Calculated properties

TaNbAs2P2 in Cm, No. 8, uniaxial [001] strain of +3% by DFT (PBEsol) → strain-induced change in total energy 10.29 meV per atom, tension-positive uniaxial stress 6.608 GPa
K4AgAuSbAs in Cm, +0.75% biaxial strain in the (001) plane by DFT (PBEsol) → atomic volume 31.2 A^3/atom
ZrSi3C2Ge2 in P3m1, No. 156 by DFT (PBE) → electronic density of states near the Fermi level (within about 0.2 eV) 0.333 states/eV per atom
Ca2ZrMnBi4 in P-4m2 by PET-OMat-S (machine-learned potential) → atomic volume 28.6 A^3/atom
GaAl3O6 in R3, No. 146, uniaxial [11-20] strain of -2% by DFT (PBEsol) (remark: doubtful) → hole eff. mass (directional harmonic avg.) 1.691 mₑ
RbK2V3O8 in P-3m1, No. 164 by PBE+U → formation energy from the elements -2.44 eV atom⁻¹
InGa3Al2P6 in P-4m2, No. 115, -2% equibiaxial strain in (110) by PET-OMat-S (machine-learned potential) → atomic volume 21.3 A^3/atom
NbCrSi in P-62m, No. 189 by DFT (PBEsol) → formation energy from the elements -0.56 eV atom⁻¹
SnSiO4 in P-6m2, No. 187, with the lattice vectors of TiSiO4 by HSE06 hybrid DFT → calculated band gap Eg 5.31 eV
LiInS2 in P3m1 by PBEsol+D3(BJ) → CBM effective mass 0.17 mₑ
MgIr2Ge in Fm-3m, No. 225 by vdW-DF-cx → calculated band gap Eg 0.00 eV
alpha-Sn in Fd-3m, No. 227 by WC → atomic volume 34.7 A^3/atom [measured: volume = 34.19 Å³/atom (diffraction)]